[HISS] Bi₆GeTe₃Se₂ (C2/m, monoclinic): density of states within about 0.4 eV of the Fermi energy = 0.452 states/eV per atom
[r2SCAN meta-GGA] CdHg3S4 (P-43m), +1.5% biaxial strain in the (110) plane: mass per unit volume = 6.638 g/cm3, mean nearest-neighbour (NN) spacing = 2.568 Å, minimum first-shell distance around Hg = 2.578 Å, d_max from Hg to its first coordination shell = 2.589 Å, lattice strain perpendicular to the (110) planes = -1.587 %
[HSE06 hybrid DFT] PtCu5Al4 (P3m1): atomic volume = 13.9 Å³/atom
[DFT (PBEsol)] Hg2GeTe4 (I-4), -2% biaxial strain in the (100) plane: strain energy = 3.364 meV/atom, mean in-plane stress (negative in compression) = -0.859 GPa
[r2SCAN meta-GGA] full-Heusler MnCo₂Si, (111) biaxial strain, ε = +2%: density of states within about 0.2 eV of the Fermi energy = 0.292 states/eV per atom, mean magnitude of the group velocity on the Fermi surface = 5.518 10⁵ m/s, spin polarisation near the Fermi level = 95.55 %, largest single-site spin moment (m_max) = 3.191 Bohr magnetons, strain energy = 13.38 meV/atom, mean in-plane stress (negative in compression) = 9.456 GPa [lab value: unstrained MnCo2Si (L21, Fm-3m): ordered moment = 3.6 μB (for Mn)]
[r2SCAN meta-GGA] Ta2Se3 (P21/m), +1% uniaxial strain along [100]: a = 6.677 Å, b lattice parameter = 3.421 Å, c = 9.269 Å, mass per unit volume = 9.716 g/cm3, mean nearest-neighbour (NN) spacing = 2.575 Å, minimum first-shell distance around Se = 2.518 Å [lab value: Ta2Se3 (P21/m): a = 6.495, b = 3.408, c = 9.206 Å (cell quoted from ICSD 42982, on the paper's own axes); unstrained Ta2Se3 (Mo2S3 type, P21/m): density = 10.04 g/cm³ (X-ray density, X-ray diffraction)]
[r2SCAN meta-GGA] Bi (bismuth) (Pnma, orthorhombic), initial structure: P21/m (remark: doubtful: the k-mesh, or the interpolation on it, may be too coarse): density of states within about 0.2 eV of the Fermi energy = 0.426 states/eV per atom, mean magnitude of the group velocity on the Fermi surface = 6.241 10⁵ m/s
[MACE-MPA-0 (machine-learned potential)] ordered Pb₂Cu₂Te₀.₅S₀.₅Se₂ (P1̄, triclinic): atomic volume = 24.5 Å³/atom
[WC] Ti₂Co₃Ni₂Al₃ (P4mm, tetragonal), at a pressure of 8 GPa: net magnetic moment μ = 0.00 Bohr magnetons per atom
[r2SCAN+rVV10] CaO6Br2 (C2/c): formation energy per atom = -0.80 eV per atom [lab value: CaO6Br2 (phase not stated): formation enthalpy = -163.9 kcal/mol (298 K)]
[DFT (PBEsol)] FeZnPb2O6 (R3): density of states within about 0.2 eV of the Fermi energy = 0.234 states/eV per atom, spin polarisation near the Fermi level = -52.15 %, largest single-site spin moment (m_max) = 3.649 Bohr magnetons
[revTPSS] NaTiS₂ (sodium titanium disulfide) (P3̄m1, trigonal), at a pressure of 5 GPa: density of states within about 0.2 eV of the Fermi energy = 0.519 states/eV per atom, mean magnitude of the group velocity on the Fermi surface = 3.604 10⁵ m/s
[r2SCAN+D3(BJ)] C4H8N10O8 (P-1), +0.8% biaxial strain in the (010) plane (remark: doubtful): orientationally averaged effective hole mass (harmonic average) = 7.702 mₑ
[HSE06 hybrid DFT] Sc₂O₃ (scandium oxide) (P6₃/mmc, hexagonal): calculated band gap = 4.73 eV [lab value: Sc2O3 (Ia-3): band gap = 6.3 eV]
[DFT-LDA] PbSn₂Se₃ (P3̄m1, trigonal): atomic volume = 26.1 Å³/atom
[rev-vdW-DF2] ordered TaWS₃.₅Te₀.₅ (P3m1, trigonal): density of states within about 0.4 eV of the Fermi energy = 0.403 states/eV per atom
[DFT (PBEsol)] Re₂Ir₃Zn (P4/mmm, tetragonal): atomic volume = 14.1 Å³/atom
[r2SCAN meta-GGA] Sn₃HfO₈ (C222, orthorhombic): Hill-averaged shear modulus G_H = 52.23 GPa, Young's modulus E in the Hill approximation = 142.4 GPa, ν_VRH = 0.363, longitudinal acoustic velocity (polycrystalline average) = 6.037 km/s, v_t (polycrystal) = 2.798 km/s
[WC] NiCuAl₄ (C2/m, monoclinic): density of states within about 0.2 eV of the Fermi energy = 0.412 states/eV per atom
[PET-OMat-S (machine-learned potential)] Al6BAs7 (R3m), +2.25% biaxial strain in the (0001) plane: strain energy = 10.37 meV/atom, mean in-plane stress (negative in compression) = 3.198 GPa
[mBJ] Ta₂O₅ (tantalum pentoxide) (Pbam, orthorhombic), +2% [100] uniaxial strain: electron effective mass m* = 0.83 mₑ
[r2SCAN+rVV10] AsSeBr (P3m1): strong-absorption onset (α = 10 μm⁻¹) = 1.680 eV, power reflection coefficient at 589 nm = 40.99 %, refractive index at 589 nm = 4.352, optical constant k at λ = 589 nm = 0.926, refractive index at 193 nm = 0.637, optical constant k at λ = 193 nm = 1.811
[rev-vdW-DF2] InAl₄N₂P₃ (I4̄m2, tetragonal) (remark: doubtful: it includes the strain energy of another functional's geometry): formation energy per atom = -0.62 eV per atom
[r2SCAN meta-GGA] Sc₄ZrN₅ (I4/m, tetragonal), at the lattice parameters of Y₄ZrN₅: C33 = 141.5 GPa, C44 = 144.9 GPa, ν_VRH = 0.113, longitudinal acoustic velocity (polycrystalline average) = 6.992 km/s, v_t (polycrystal) = 4.617 km/s, Debye temperature (elastic) = 624.3 K